DFT results

## zinc-blende SiGe in F-43m, (110) surface, 3.9 Å film, hydrogen-capped
PBEsol results
ionization energy: 4.97 eV

## orthorhombic In₂S₃ in #44
PBE results
formation energy: -0.53 eV/atom
lab value: In2S3 (I41/amd): formation enthalpy -360 kJ/mol (298 K, thermochemical tables)

## hexagonal RbMgBO₃ in #194, Si at the B position (Si_{B}), 1/6 substitution
r2SCAN results
remark: doubtful
substitution energy: 1.49 eV

## orthorhombic TiVGe₂ in #25
PET-OMat-S (machine-learned potential) results
volume: 15.4 Å³/atom